CuInSe<sub>2</sub> in I-42m, No. 121 was studied in HSE06 hybrid DFT, where its calculated VBM–CBM gap equals 2.12 eV. When CuInSe2 (chalcopyrite, I-42d) is measured, the band gap is 1.02 eV.
Pt2Mo-type VNi2 in Immm (+1% uniaxial strain along [001]) was studied in vdW-DF3-opt2, where its calculated VBM–CBM gap equals 0.00 eV.
Within r2SCAN+D3(BJ), Ga<sub>3</sub>AlPBi<sub>3</sub> in Pmm2, No. 25 is found to have a calculated VBM–CBM gap of 0.00 eV.
TiSi<sub>2</sub> in P2<sub>1</sub>/m, No. 11 was studied in vdW-DF, where its calculated VBM–CBM gap equals 0.00 eV. When TiSi2 (Fddd) is measured, the band gap is 0 eV (a metal, no gap).